{"formula": "Ba4PdO6", "sg": "R-3c", "case": "+1.6% biaxial strain in the (10-10) plane", "xc": "DFT (PBE)", "atomic volume [A^3/atom]": 18.1}
{"formula": "Al2PAs", "sg": "P-4m2, #115", "case": "P-4m2 order with 67% unlike pairs", "xc": "DFT (PBEsol)", "atomic volume [A^3/atom]": 21.7}
{"formula": "Rb4MoS4", "sg": "P-43m", "xc": "PET-OMat-S (machine-learned potential)", "atomic volume [A^3/atom]": 34.4}
{"formula": "Nb2S3Se", "sg": "P3m1, #156", "case": "at 1.5 GPa", "xc": "GFN1-xTB (tight binding)", "atomic volume [A^3/atom]": 16.0}
{"formula": "SnSi3C2Ge2", "sg": "Pmm2, #25", "case": "+1.2% biaxial strain in the (100) plane", "xc": "DFT (PBEsol)", "atomic volume [A^3/atom]": 16.6}
{"formula": "gamma-TiCu", "xc": "PET-MAD-S 1.6 (machine-learned potential)", "atomic volume [A^3/atom]": 14.1, "measured": "volume 14.22 Å³/atom (diffraction)"}
{"formula": "zinc-blende HfC", "xc": "PET-MAD-S 1.6 (machine-learned potential)", "atomic volume [A^3/atom]": 15.9}
{"formula": "zinc-blende ZnO", "xc": "DFT-LDA", "atomic volume [A^3/atom]": 11.4, "measured": "ZnO (P63mc): volume 11.80 Å³/atom (diffraction)"}
{"formula": "InAlCO", "sg": "P3m1, #156", "case": "+1.2% biaxial strain in the (0001) plane", "xc": "PET-OMAD-S (machine-learned potential)", "atomic volume [A^3/atom]": 13.9}
{"formula": "CdIn2GeO6", "sg": "P-6m2, #187", "xc": "PBE+D3(BJ)", "atomic volume [A^3/atom]": 13.4}
{"formula": "Fe2Co2PtNi", "sg": "P4mm, #99", "case": "+2.4% biaxial strain in the (001) plane", "xc": "SevenNet-0 (machine-learned potential)", "atomic volume [A^3/atom]": 12.2}
{"formula": "rock-salt LiBr", "case": "at 1.5 GPa", "xc": "PW91", "atomic volume [A^3/atom]": 19.8, "measured": "LiBr (Fm-3m) at ambient pressure: volume 20.81 Å³/atom (diffraction)"}
{"formula": "WMoSe4", "sg": "P-6m2, #187", "xc": "SevenNet-l3i5+D3(BJ) (machine-learned potential)", "atomic volume [A^3/atom]": 20.0}
{"formula": "cubic Laves phase Au2Pb", "xc": "PET-OMAD-S (machine-learned potential)", "atomic volume [A^3/atom]": 20.9, "measured": "volume 20.75 Å³/atom (diffraction)"}
{"formula": "ScAl2N3", "sg": "Cm", "xc": "PET-OMat-S (machine-learned potential)", "atomic volume [A^3/atom]": 11.9}
{"formula": "LaZn2", "sg": "Imma, #74", "xc": "DFT (PBEsol)", "atomic volume [A^3/atom]": 21.1, "measured": "volume 23.00 Å³/atom (diffraction)"}
{"formula": "O3-NaCrO2", "sg": "R-3m, #166", "xc": "r2SCAN meta-GGA", "remark": "not the ground state", "atomic volume [A^3/atom]": 10.2}
{"formula": "Co3PtGeSi3", "sg": "R3, #146", "case": "+1.2% biaxial strain in the (0001) plane", "xc": "PET-MAD-S 1.6 (machine-learned potential)", "atomic volume [A^3/atom]": 12.0}
{"formula": "κ-Co3AlC", "sg": "Pm-3m, #221", "xc": "PET-MAD-S 1.6 (machine-learned potential)", "atomic volume [A^3/atom]": 10.0}
{"formula": "MnCoNi", "sg": "P3m1, #156", "case": "+3% biaxial strain in the (0001) plane", "xc": "DFT (PBEsol)", "atomic volume [A^3/atom]": 10.7}
{"formula": "Ni2CoInSb", "sg": "P3m1, #156", "xc": "MACE-MPA-0 (machine-learned potential)", "atomic volume [A^3/atom]": 15.7}
{"formula": "Hg2PCl", "sg": "R3m, #160", "xc": "DFT (PBE)", "atomic volume [A^3/atom]": 30.1}
{"formula": "NaFeTiF6", "sg": "P321", "xc": "PBE+U", "atomic volume [A^3/atom]": 12.9}
{"formula": "KAg2SbS4", "sg": "I-42m, #121", "xc": "DFT (PBE)", "atomic volume [A^3/atom]": 26.6, "measured": "volume 25.01 Å³/atom (diffraction)"}
{"formula": "NiCoSi4", "sg": "R-3m, #166", "case": "at 1.5 GPa", "xc": "CHGNet 0.3.0 (machine-learned potential)", "atomic volume [A^3/atom]": 12.9}
{"formula": "Mg4CdZnO6", "sg": "P2/m, #10", "case": "at 8 GPa", "xc": "SevenNet-0+D3(BJ) (machine-learned potential)", "atomic volume [A^3/atom]": 9.7}
{"formula": "MgCd3Zn2Te6", "sg": "P3m1", "xc": "rSCAN", "atomic volume [A^3/atom]": 32.6}
{"formula": "C54 TiGe2", "sg": "Fddd", "case": "+0.75% uniaxial strain along [010]", "xc": "DFT (PBEsol)", "atomic volume [A^3/atom]": 15.6, "measured": "unstrained TiGe2 (Fddd): volume 15.97 Å³/atom (diffraction)"}
{"formula": "La3SmFe4O12", "sg": "Pm, #6", "xc": "PBE+U", "atomic volume [A^3/atom]": 12.4}
{"formula": "CdZn3O4", "sg": "P-4m2", "xc": "LAK", "atomic volume [A^3/atom]": 13.4}
{"formula": "6R-CaGe2", "xc": "MACE-MPA-0 (machine-learned potential)", "atomic volume [A^3/atom]": 23.7}
{"formula": "zinc-blende CuI", "case": "+2% biaxial strain in the (111) plane", "xc": "PET-MAD-S 1.6 (machine-learned potential)", "atomic volume [A^3/atom]": 27.8, "measured": "unstrained CuI (F-43m): volume 27.74 Å³/atom (diffraction)"}